Calculated properties

| Formula | Symmetry | System | lab value | Method | Remark | Result |
|---|---|---|---|---|---|---|
| hexagonal Cr₃Fe₃Ge₂ | P6̄m2 | - | - | DFT (PBE) | - | energy of formation 0.01 eV/atom |
| hexagonal ordered ScGa₀.₅Al₀.₅O₃ | P6̄m2 | -3.6% (112̄0) biaxial strain | - | DFT (PBEsol) | - | calculated smallest direct gap 3.694 eV |
| Ba2ZrSi2O8 | P4bm | +3% biaxial strain in the (001) plane, other dimensions held | - | PET-MAD-S 1.6 (machine-learned potential) | - | energy relative to the unstrained cell 21.38 meV/atom; mean in-plane stress, positive in tension 7.086 GPa |
| orthorhombic ordered Ga₀.₅Al₀.₅As₀.₅Sb₀.₅ | Pmm2 | -3% (001) biaxial strain | - | SevenNet-0+D3(BJ) (machine-learned potential) | - | energy relative to the unstrained cell 9.904 meV/atom; mean in-plane stress, positive in tension -2.112 GPa |
| orthorhombic B₄N₃As | Imm2 | - | - | PBE+D3(BJ) | - | density 3.060 g/cm³; mean distance to the nearest neighbour 1.533 Å; lattice constant a 2.718 Å; lattice constant b 13.24 Å; lattice constant c 4.830 Å; mean distance from the As site to its 3 nearest neighbours 1.776 Å |
| tetragonal KGe₂Br₅ | I4/mcm | - | - | DFT (PBEsol) | - | mean electron mass 0.33 m_e |
| orthorhombic Ca₂TiSnO₆ | Pmm2 | - | - | DFT (PBE) | - | volume 13.0 Å³/atom |
| tetragonal Mn₂PdZn | P4/mmm | - | - | WC | - | net moment 0.00 μB/atom |
| rhombohedral ordered In₀.₄Ga₀.₆N | R3m | - | - | DFT (PBEsol) | - | shear modulus (Hill average) 73.73 GPa; Young's modulus (Hill average) 191.7 GPa; elastic constant C11 274.3 GPa; elastic constant C12 102.4 GPa; elastic constant C13 88.10 GPa |
| rhombohedral AgCu₇O₄ | R3̄m | - | - | DFT (PBEsol) | - | shear modulus (Hill average) 4.63 GPa; Young's modulus (Hill average) 13.69 GPa; elastic constant C11 143.4 GPa; elastic constant C12 133.2 GPa; elastic constant C13 113.5 GPa |
| monoclinic TiSi₂O₆ | C2 | uniaxially strained by -1% along [010] | - | MACE-MPA-0 (machine-learned potential) | - | energy relative to the unstrained cell 0.313 meV/atom; uniaxial stress, positive in tension -0.654 GPa |
| chalcopyrite ZnSiAs₂ | I4̄2d | -2% (100) biaxial strain | - | DFT (PBEsol) | without LO-TO splitting | top optical phonon 403 cm-1 |
| tetragonal TlNaBa₂I₆ | P4/mmm | - | - | DFT (PBEsol) | - | hole mass (harmonic mean over directions) 1.788 m_e |
| tetragonal NbCrN₂ | P4/mmm | uniaxially strained by -1.5% along [100] | - | DFT (LDA) | - | density of states within about 0.2 eV of the Fermi level 0.454 states/eV per atom; mean Fermi velocity 5.912 10⁵ m/s; spin polarisation near the Fermi level 0.02 %; largest spin moment on one atom 1.976 μB |
| tetragonal YVAs₂ | P4/mmm | +1.5% (001) biaxial strain | - | DFT (LDA) | - | density of states within about 0.4 eV of the Fermi level 0.825 states/eV per atom; largest spin moment on one atom 2.326 μB |
| cubic GaSb | - | - | shear modulus = 35.4 GPa (zincblende, isotropic polycrystal average), Young's modulus = 88 GPa (zincblende, isotropic polycrystal average), C11 = 88.3 GPa (300 K), C12 = 40.3 GPa (at 298 K, from ultrasonic wave velocities), C44 = 43.2 GPa (cubic), Poisson's ratio = 0.31 (zincblende) | PET-OMAD-S (machine-learned potential) | - | shear modulus (Hill average) 26.31 GPa; Young's modulus (Hill average) 66.75 GPa; elastic constant C11 71.02 GPa; elastic constant C12 36.56 GPa; elastic constant C44 34.94 GPa; Poisson's ratio (Hill average) 0.269 |